DFT results

With PBEsol, we obtain for monoclinic La$_2$Ag$_2$Cu (C2/m) a volume of 23.8 Å³/atom.

With PET-MAD-S 1.6 (machine-learned potential), we obtain for monoclinic VMo$_2$NbO$_8$ (P2/m) (-0.5% (100) biaxial strain) a volume of 10.8 Å³/atom.

With PET-OMat-S (machine-learned potential), we obtain for cubic ZrIr$_7$ (Fm$\bar{3}$m) (-1% strain applied along the [110] axis) a volume of 15.0 Å³/atom.

With PBEsol, we obtain for tetragonal TaPd$_4$Au$_3$ (I4/mmm) a volume of 15.7 Å³/atom.

Calculations on Ag5PS4Cl2 (Amm2) with PBEsol yield a volume of 20.5 Å³/atom. When it is measured, the volume is 21.53 Å³/atom (diffraction).

Calculations on cubic VAg$_3$ (Pm$\bar{3}$m) with PET-OMat-S (machine-learned potential) yield a volume of 17.6 Å³/atom.

Calculations on NbCu3 (Pm-3m) with PBEsol yield a volume of 13.4 Å³/atom.

With PBEsol, we obtain for orthorhombic LiMgCu$_{12}$Al$_2$ (Imm2) a volume of 12.2 Å³/atom.

Calculations on tetragonal La$_2$Pd$_3$CuIn$_4$ (P$\bar{4}$m2) with r²SCAN yield a volume of 22.7 Å³/atom.

Calculations on triclinic K$_2$Ga$_2$IBr$_5$ (P1) with PBEsol yield a volume of 32.7 Å³/atom.

Calculations on monoclinic Sn$_3$Ge$_2$Si$_7$ (Cm) (-1.2% strain applied along the [001] axis) with GFN1-xTB (tight binding) yield a volume of 24.2 Å³/atom.

Calculations on trigonal Mo$_2$CrNbN$_4$ (P$\bar{3}$m1) with HSE12s yield a volume of 9.6 Å³/atom.

Calculations on Fe3Co3Pd2 (P4mm) with EAM (force field) yield a volume of 12.2 Å³/atom.

With PET-OMat-S (machine-learned potential), we obtain for La2Ru3CoZn4 (P-4m2) a volume of 18.5 Å³/atom.

With BEEF-vdW, we obtain for tetragonal Ba$_2$AlO$_4$ (I4/mmm) a volume of 15.2 Å³/atom.

Calculations on tetragonal Li$_2$SrGeSe$_4$ (I$\bar{4}$2m) with HSE06 yield a volume of 24.2 Å³/atom.

With rVV10, we obtain for C10H18Br2N4S2Sn (P-1) (at 2 GPa) a volume of 10.1 Å³/atom. In the lab, C10H18Br2N4S2Sn (P-1) at ambient pressure shows a volume of 11.75 Å³/atom (293 K, diffraction).

With HSE03, we obtain for orthorhombic Nb$_3$Ru$_6$AlAg$_2$ (Immm) a volume of 14.9 Å³/atom.

Calculations on tetragonal HfAgF$_6$ (P4/mmm) (ordering with P4/mmm symmetry, 67% of pairs unlike) with PBEsol yield a volume of 18.4 Å³/atom.

Calculations on orthorhombic In$_4$NAs$_3$ (Pmm2) with PBEsol yield a volume of 24.4 Å³/atom.

Calculations on tetragonal LiBa$_2$PtO$_6$ (P4/mmm) (ordering with P4/mmm symmetry, 67% of pairs unlike) with PET-OMAD-S (machine-learned potential) yield a volume of 13.1 Å³/atom.

Calculations on Hf2CoGe (P21/m) with PBEsol yield a volume of 16.8 Å³/atom.

Calculations on tetragonal Zr$_4$RuAu (P4/mmm) with PBEsol yield a volume of 19.5 Å³/atom.

With PET-MAD-S 1.6 (machine-learned potential), we obtain for Pd4Zn3Ag2 (Immm) a volume of 14.9 Å³/atom.